{"formula": "CLi6Se", "sg": "P-6m2, no. 187", "xc": "DFT-PBEsol", "remark": "doubtful", "volume [Å³ per atom]": 13.0}
{"formula": "MnNa2Nb2O7", "sg": "Cmcm, no. 63", "xc": "PBE+U", "volume [Å³ per atom]": 12.9}
{"formula": "Zr4AgCu", "sg": "C2/m", "xc": "DFT (r2SCAN)", "volume [Å³ per atom]": 20.3}
{"formula": "rock-salt SSn", "xc": "DFT-PBE", "volume [Å³ per atom]": 24.9, "measured": "volume 24.39 Å³/atom (diffraction)"}
{"formula": "orthorhombic tridymite (SiO2)", "sg": "C2221", "case": "-1.6% biaxial strain in the (100) plane", "xc": "PET-OMat-S (machine-learned potential)", "volume [Å³ per atom]": 15.1, "measured": "unstrained SiO2 (C2221): volume 15.08 Å³/atom (diffraction)"}
{"formula": "Ba2Bi2O5", "sg": "P21/c, no. 14", "case": "+2.4% biaxial strain in the (001) plane", "xc": "DFT (r2SCAN)", "volume [Å³ per atom]": 19.3}
{"formula": "Pd3Pt5Si8", "sg": "Pm, no. 6", "case": "at 4.5 GPa", "xc": "DFT-PBE", "volume [Å³ per atom]": 14.9}
{"formula": "CGe3", "sg": "C2/m, no. 12", "case": "-1% biaxial strain in the (010) plane", "xc": "DFT-PBE", "volume [Å³ per atom]": 17.2}